Calculated properties

PBE run on BaMnSTe (Pmm2) finished: formation energy from the elements = -1.18 eV/atom
LDA run on rhombohedral MgPbSe2 (#160) finished: atomic volume = 31.1 Å^3/atom
GFN1-xTB (tight binding) run on cubic Sn (tin) (#221) finished: atomic volume = 24.4 Å^3/atom; vs observed: Sn (I41/amd): volume = 27.06 Å³/atom (298 K, diffraction)
GFN1-xTB (tight binding) run on PbGe5C2 (P3m1) finished: calculated band gap = 0.00 eV
LDA (VWN) run on L12 MnPt3 (#221) finished: net spin moment = 1.03 μB/atom; vs observed: saturation moment per atom = 1.03 μB (Cu3Au type, 77 K)
r2SCAN run on rhombohedral TaNbC2 (#166), uniaxially strained by +3% along [11-20] finished: electronic density of states near the Fermi level (within about 0.2 eV) = 0.333 states/eV per atom, mean magnitude of the group velocity on the Fermi surface = 7.627 10⁵ m/s
PBEsol run on rhombohedral TaAl5 (#167), uniaxially strained by +1.5% along [0001] finished: atomic volume = 16.1 Å^3/atom
PBE run on cubic perovskite cesium calcium fluoride (#221) finished: min. optical phonon freq. at Γ (imag. as negative) = 83.16 cm^-1